Calculated properties

1. Hf2ZrSnO8 (hafnium zirconium tin oxide) (R3m): MACE-MPA-0 (machine-learned potential) (remark: without LO-TO splitting) highest optical phonon frequency at Γ 609 1/cm
2. GaAl2 (P-3m1): GGA-PBEsol (remark: without LO-TO splitting) highest optical phonon frequency at Γ 272 1/cm
3. ScPb2NbO6 (scandium lead niobium oxide) (Pmm2): GGA-PBEsol (remark: without LO-TO splitting) highest optical phonon frequency at Γ 732 1/cm
4. BaSi2 (barium disilicide) (P6/mmm), at 2 GPa: GGA-PBEsol (remark: without LO-TO splitting) highest optical phonon frequency at Γ 458 1/cm; vs observed: BaSi2 (orthorhombic, Pnma): highest zone-centre phonon = 486 cm⁻¹ (film, Raman microscopy)
5. ScNbO4 (scandium niobate) (P21): SevenNet-l3i5 (machine-learned potential) (remark: without LO-TO splitting) highest optical phonon frequency at Γ 760 1/cm
6. Mg3ZnO4 (C2/m): PET-OMat-S (machine-learned potential) (remark: without LO-TO splitting) highest optical phonon frequency at Γ 540 1/cm
7. LuAgS2 (lutetium silver sulfide) (I41/amd), biaxial ε_∥ = +0.8%, (100) plane: GGA-PBEsol (remark: without LO-TO splitting) highest optical phonon frequency at Γ 306 1/cm
8. PtAgCuNi intermetallic (Pmmm): EAM (force field) (remark: without LO-TO splitting) highest optical phonon frequency at Γ 255 1/cm